First-principles data

[r²SCAN+D3(BJ)] Br₂ClIn [P1, #1] (remark: without LO-TO splitting): maximum zone-center phonon frequency (no LO-TO splitting) = 258 cm-1
[PBEsol] MnSn₂ (manganese distannide) [P4/mmm, #123] (remark: not the ground state; without LO-TO splitting): maximum zone-center phonon frequency (no LO-TO splitting) = 213 cm-1
[PBEsol] CaCuSi₃ [I4mm, #107] (remark: without LO-TO splitting): maximum zone-center phonon frequency (no LO-TO splitting) = 398 cm-1
[PBEsol] rutile-type ZrO2 [P42/mnm], at 6 GPa (remark: without LO-TO splitting): maximum zone-center phonon frequency (no LO-TO splitting) = 800 cm-1 [experiment: ZrO2 (monoclinic, P21/c) at ambient pressure: highest zone-centre phonon = 753 cm⁻¹ (powder, Raman spectroscopy)]
[r²SCAN] orthorhombic zinc germanium nitride, +2.25% biaxial strain in the (001) plane, other dimensions held (remark: without LO-TO splitting): maximum zone-center phonon frequency (no LO-TO splitting) = 753 cm-1 [experiment: unstrained ZnGeN2 (Pna21): highest zone-centre phonon = 785.9 cm⁻¹ (single crystal, polarized micro-Raman)]
[MACE-MPA-0+D3(BJ) (machine-learned potential)] Ag2InGaO4 [P-3m1] (remark: without LO-TO splitting): maximum zone-center phonon frequency (no LO-TO splitting) = 611 cm-1
[r²SCAN+D3(BJ)] AlF₄Ga₃S₄ [P3m1, #156] (remark: without LO-TO splitting): maximum zone-center phonon frequency (no LO-TO splitting) = 821 cm-1
[PET-MAD-S 1.6 (machine-learned potential)] Au₃Ba₂Ge [Pmm2, #25] (remark: without LO-TO splitting): maximum zone-center phonon frequency (no LO-TO splitting) = 201 cm-1
[HSE06] I₃Rb₂Tl [Immm, #71], +1.5% biaxial strain in the (001) plane (remark: without LO-TO splitting): maximum zone-center phonon frequency (no LO-TO splitting) = 71 cm-1
[HSE06] CuMg₂Ti [I4/mmm, #139] (remark: without LO-TO splitting): maximum zone-center phonon frequency (no LO-TO splitting) = 285 cm-1
[PBEsol] KBaSF [P4/nmm] (remark: without LO-TO splitting): maximum zone-center phonon frequency (no LO-TO splitting) = 298 cm-1
[PBEsol] ordered Ba₀.₂₅Sr₀.₇₅O [Pm3̄m, #221], at 2 GPa (remark: without LO-TO splitting): maximum zone-center phonon frequency (no LO-TO splitting) = 299 cm-1
[HSE06] O₈Ta₂W [Cm, #8], +0.75% biaxial strain in the (001) plane (remark: without LO-TO splitting): maximum zone-center phonon frequency (no LO-TO splitting) = 987 cm-1
[PET-MAD-S 1.6 (machine-learned potential)] AgAuCuSbTe₄ [P222, #16] (remark: without LO-TO splitting): maximum zone-center phonon frequency (no LO-TO splitting) = 158 cm-1
[r²SCAN] BiCaSe₃ [C2/m, #12] (remark: without LO-TO splitting): maximum zone-center phonon frequency (no LO-TO splitting) = 214 cm-1
[HSE06] BrFRb [I4/mmm, #139] (remark: without LO-TO splitting): maximum zone-center phonon frequency (no LO-TO splitting) = 295 cm-1